Benchmark for ErOCl (R-3m)

Formation energy
- calculated, r²SCAN+rVV10: -3.569 eV/atom
- measured: -1003 kJ/mol, or -3.464 eV/atom (formation enthalpy, powder, 298 K, oxide melt drop solution calorimetry)